D019 Sc3In by r²SCAN → m(Sc) 0.46 μB, m(In) -0.09 μB [experimental value: ordered moment 0.045 μB (for Sc, zero-field magnetization extrapolated to T = 0)]
Ba2LaHfO6 in C2/m by r²SCAN → m(La) 0.03 μB
C28H28CuN14 in P-1 by r²SCAN+rVV10 → m(Cu) 0.68 μB
LiNiTc2O8 in P-3m1 by r²SCAN+U → m(Ni) 1.63 μB, m(Tc) -0.19 μB
Mg30NiFeO32 in P4/mmm by r²SCAN+U → m(Ni) -1.68 μB, m(Fe) 3.42 μB
Cs3Ba2NpO6 in C2/m by r²SCAN → m(Np) 1.84 μB
Ni5Pd5Pt2 in C2/m by r²SCAN → m(Pt) 0.42 μB
Li2PaPuO6 in R-3 by r²SCAN → m(Pu) 2.73 μB